DFT results

formula & space group & functional & formation energy from the elements [eV/atom] & lab value \\
\hline
monoclinic K3Li6BaMn2O8 & C2/c, no. 15 & r2SCAN+U & -1.96 & - \\
Be6Ga8AlSi6B3N24 & P1 & HSEsol & -1.09 & - \\
NaCl-type scandium monophosphide & - & r2SCAN meta-GGA & -1.69 & formation enthalpy -343 kJ/mol (298 K, Knudsen effusion at 1767-2209 K) \\
rhombohedral Pb3Bi24ThTe24S4 & R3m, no. 160 & r2SCAN meta-GGA & -0.31 & - \\